r2SCAN meta-GGA gives InGaSeTe (R3m) a computed VBM–CBM gap of 0.90 eV.
DFT (PBEsol) gives Ta3As5 (Pmmm) (under an applied pressure of 4 GPa) a density of states N(E) averaged over approximately EF ± 0.2 eV of 0.537 states/eV per atom.
r2SCAN meta-GGA predicts that La3TiAl2O9 (Cmmm) (+1.6% biaxial (001) strain at constant perpendicular cell length) has a density of states N(E) averaged over approximately EF ± 0.4 eV of 0.198 states/eV per atom, a spin polarization near the Fermi level of 67.34 %, a maximum site-projected spin moment of 0.720 μ_B, a strain energy per atom of 7.868 meV per atom and an average in-plane stress (tensile positive) of 6.925 GPa.
DFT (PBEsol) gives In3GaAsSb3 (Cm) (uniaxial [100] strain of +1.5%) a volume per atom of 31.6 Å^3/atom.
DFT (PBEsol) predicts that Li2ZrWO6 (R3) has a directionally averaged hole effective mass (harmonic mean) of 2.290 m₀.
PBEsol+D3 gives Rb4HCl3 (P4/mmm) a volume per atom of 33.7 Å^3/atom.
DFT (PBE) gives Cu2FeSnS4 (I-42m) (+4.5% uniaxial strain along [110]) a net magnetic moment μ of 0.49 μB per atom.
DFT (PBEsol) gives CaZnO2 (R3m) a stiffness matrix element C13 of 70.20 GPa, a stiffness matrix element C33 of 180.4 GPa, a stiffness matrix element C44 of 6.24 GPa and a polycrystalline Poisson's ratio ν (Hill average) of 0.421.
DFT (PBEsol) predicts that beta-Ge3N4 (uniaxial [1-100] strain of +1%) has a strain energy per atom of 0.763 meV per atom and a uniaxial stress (+ tensile, − compressive) of 2.128 GPa.
Stillinger-Weber (force field) gives CdZn5S4Se2 (P3m1) a wavenumber of the lowest-lying optical phonon at the Brillouin zone centre (negative if imaginary) of 39.60 1/cm.
DFT (PBE) predicts that Zn4S3Se (P3m1) has a volume per atom of 21.0 Å^3/atom.
DFT (PBEsol) predicts that BeCd2HgS4 (Pmm2) has a volume per atom of 21.8 Å^3/atom.
LAK gives Ag10Cu2Sn3Sb (Pm) (remark: doubtful: it includes the strain energy of another functional's geometry) a formation energy from the elements of 0.15 eV per atom.
WC predicts that FeB4 (Pnnm) has a volume per atom of 7.1 Å^3/atom. As measured, it has a volume of 7.28 Å³/atom (diffraction).
DFT (PBE) predicts that MgIrAs2 (R3m) has a density of states N(E) averaged over approximately EF ± 0.2 eV of 0.537 states/eV per atom and a mean carrier speed at the Fermi energy of 4.736 10⁵ m/s.
DFT (PBE) gives AgBiSe2 (P3m1) a volume per atom of 32.5 Å^3/atom. Experiment gives AgBiSe2 (R-3m) a volume of 24.77 Å³/atom (diffraction).